formula; space group; case; expt.; theory; remark; maximum zone-center phonon frequency (no LO-TO splitting) [1/cm]
scheelite strontium tungstate; I4₁/a; uniaxial [110] strain of -0.8%; unstrained SrWO4 (I41/a): highest zone-centre phonon = 921 cm⁻¹ (room-temperature Raman scattering); r2SCAN; without LO-TO splitting; 934
Cs3RbAu4; Pm-3m; -; -; r2SCAN; without LO-TO splitting; 64
LaIrGe₃; I4mm; -; -; SevenNet-0 (machine-learned potential); without LO-TO splitting; 222
Hg₃Zn₂Te₅; R3m; -; -; r2SCAN; without LO-TO splitting; 182
layered LiMoO₂; R3̄m; under 6 GPa pressure; -; LDA; without LO-TO splitting; 689
SrLa₂SnO₆; R3̄; under uniaxial strain of -4.5% in the [112̄0] direction, other dimensions fixed; -; PBEsol; without LO-TO splitting; 650
KNaCdTe₂; I4̄m2; -; -; PBEsol; without LO-TO splitting; 210
Al₄AsSbBi₂; P2/m; under 1 GPa pressure; -; PET-MAD-S 1.6 (machine-learned potential); without LO-TO splitting; 270
Au₄AgSn₃; Pmm2; uniaxial [001] strain of +1%; -; PET-OMat-S (machine-learned potential); without LO-TO splitting; 166
2H-gallium(II) sulfide; -; uniaxial [112̄0] strain of +1%; unstrained GaS (layered hexagonal, P63/mmc): highest zone-centre phonon = 359 cm⁻¹ (Raman spectroscopy); r2SCAN+D3(BJ); without LO-TO splitting; 365
lutetium hexaboride; Pm3̄m; -; -; HSE06; without LO-TO splitting; 1398
BaSrZn₄In₂Ga₂; Amm2; at the lattice parameters of BaSrMg₄In₂Ga₂; -; PET-OMat-S (machine-learned potential); without LO-TO splitting; 133
Ca₂Zr₃O₈; C2/m; -; -; HSE06; without LO-TO splitting; 654
Ru₃Pt₂Ni; P4/mmm; -; -; r2SCAN; without LO-TO splitting; 249
Na₂KPdCl₅F; Cm; -; -; PBEsol; without LO-TO splitting; 436
Cs₂SeI₄; I4/mmm; at the lattice parameters of Cs₂TeI₄; -; HSE06; without LO-TO splitting; 137